First-principles data

Crystal	Symmetry	Case	lab value	Functional	Mean atomic volume [A^3/atom]
Ta5Ru	C2/m	-	-	r2SCAN	17.2
chalcopyrite cadmium silicon diarsenide	I-42d	-	-	r2SCAN	24.0
GaAlCu2O4	P2/c	2/2 SL	-	PBEsol	10.4
zinc-blende boron monophosphide	F-43m	-	volume = 11.77 Å³/atom (diffraction)	GFN1-xTB (tight binding)	12.0